[DFT-PBE] ZrSiTe (space group P4/nmm), (001) surface: surface energy = 0.03 J/m²
[vdW-DF3-opt2] KAs4O6Br (space group P6/mmm): formation energy = -1.41 eV per atom
[r²SCAN+rVV10] sodium copper telluride (NaCuTe) (space group P4/nmm): net magnetic moment = 0.00 μB per atom
[r²SCAN+rVV10] CaAl4O7 (space group C2/c): formation energy = -3.35 eV per atom [expt.: formation enthalpy -3999 kJ/mol (grossite, 298 K)]
[r²SCAN+rVV10] V2AlC MAX phase: density = 4.97 g/cm³, cohesive energy = 5.93 eV/atom, states at Fermi level = 0.58 per eV per atom [expt.: density 4.87 g/cm³ (theoretical density from lattice parameters)]
[DFT-PBE] cesium iridium silicide (CsIr2Si2) (space group I4/mmm), (001) slab: surface energy = 0.28 J/m²
[PBEsol] silicon (001) face modified by adding 3 Ge and 2 H and removing 1 Si (structure no. 980025): energy from the start = -0.27 eV
[DFT-PBEsol] CN bound to the (111) surface of silicon: grafting energy = 0.0932 eV per site
[DFT-PBE] platinum boride (PtB) (space group P-3m1): volume = 11.8 Å³ per atom [expt.: PtB (P63/mmc): volume 9.91 Å³/atom (diffraction)]
[DFT (r2SCAN)] SrRh2B2 (space group Fddd), (110) surface: work function = 3.96 eV
[DFT (r2SCAN)] sodium barium lanthanum oxide (Na5Ba2LaO6) (space group Cm): density = 4.29 g/cm³, energy above competing phases = 46 meV/atom, cohesive energy = 4.33 eV/atom
[r²SCAN] VV⁰ in 3C-SiC with side C+C at (+2, +2, +2)% strain: zero-phonon line = 1.196 eV, Huang-Rhys factor S = 2.71, Stark dipole along z = -3.60 D